HfZrCS [P-6m2, No. 187] by DFT (r2SCAN) → volume 15.2 Å³/atom
Nb2Ni3 [P4/nmm, No. 129] by DFT (r2SCAN) → volume 13.5 Å³/atom
NdYGa4Sb2 [P4/mmm, No. 123], 2:2 superlattice by SevenNet-l3i5 (machine-learned potential) → volume 23.3 Å³/atom
Cu2GeTeSe2 [Cmc21] by rSCAN → volume 23.2 Å³/atom
WRu2In [Fm-3m, No. 225] by DFT (r2SCAN) → volume 15.5 Å³/atom
AgAu [P4/nmm, No. 129], 2:2 superlattice by PBEsol+D3 → volume 16.7 Å³/atom
AlGaN2 [P3m1], 1 + 1 superlattice by r2SCAN+D4 → volume 10.8 Å³/atom
KRbTiCl5 [Pmmm, No. 47], 1:1 superlattice by DFT (PBEsol) → volume 28.9 Å³/atom
TiTaMoCo [Imm2, No. 44] by DFT (PBEsol) → volume 14.7 Å³/atom
BeHgSiGeAs4 [P2], 2 + 2 superlattice by MACE-MPA-0 (machine-learned potential) → volume 22.7 Å³/atom
Sn3Ge3S2Se2Te2 [Pmm2, No. 25], 1:1 superlattice by DFT (PBEsol) → volume 25.1 Å³/atom
Nb2RuPt3 [R-3m, No. 166] by DFT (PBEsol) → volume 16.0 Å³/atom
TaSi2 [Pnma, No. 62] by PET-OMat-S (machine-learned potential) → volume 15.5 Å³/atom; vs experimental value: TaSi2 (P6422): volume = 14.47 Å³/atom (diffraction)
Ca3MgC [Pm-3m] by hybrid DFT (HSE06) → volume 27.7 Å³/atom
V6GaIr [F4_132, No. 210], 2:2 superlattice by DFT (r2SCAN) → volume 13.4 Å³/atom
AgGaSeS [Pmm2, No. 25], 3:3 superlattice by DFT (PBEsol) → volume 22.6 Å³/atom
Os8AlGa [P4/m, No. 83], 1:1 superlattice by PET-MAD-S 1.6 (machine-learned potential) → volume 14.0 Å³/atom
PtPdFe3 [I4mm, No. 107] by MACE-MPA-0 (machine-learned potential) → volume 13.6 Å³/atom
Ni2BC [C2/m, No. 12], 2:2 superlattice by DFT (PBEsol) → volume 8.0 Å³/atom
FrKAg2Te2 [P-3m1, No. 164] by PET-MAD-S 1.6 (machine-learned potential) → volume 35.6 Å³/atom
RuIn2 [P4/mmm] by DFT (r2SCAN) → volume 21.1 Å³/atom
NbVC2 [P4/mmm, No. 123], 1:1 superlattice by rMS-RPBEl → volume 10.2 Å³/atom
LiIrNiGa [F-43m, No. 216] by SevenNet-l3i5 (machine-learned potential) → volume 12.5 Å³/atom
chalcopyrite-type ZnSnSb2 by SevenNet-0 (machine-learned potential) → volume 32.6 Å³/atom